DFT results

At the GW (G₀W₀@LDA) level, Ga₂AlN₃ (P3m1) (biaxial ε_∥ = +3%, (0001) plane) shows a computed band gap of 3.2 eV. When Ga2AlN3 (alloy, P63mc) is measured, the band gap is 4.09 eV (film, photoluminescence peak).

According to HSE06@PBE, ordered Sn₀.₅Si₀.₅O₂ (Cmmm) (biaxial ε_∥ = -1%, (001) plane) has a computed band gap of 4.2 eV.

At the DFT (LDA) level, MoFeGa₂Ge₂ (P-4m2) (-0.8% uniaxial strain parallel to [100]) shows a density of states within about 0.2 eV of the Fermi level of 0.778 states/eV per atom, a spin polarisation near the Fermi level of -12.38 %, a largest spin moment on one atom of 1.465 μB, an energy relative to the unstrained cell of 0.203 meV/atom and a uniaxial stress, positive in tension of -0.596 GPa.

According to DFT-PBE, MgSnO₃ (I4/mcm) has a volume of 12 Å³/atom.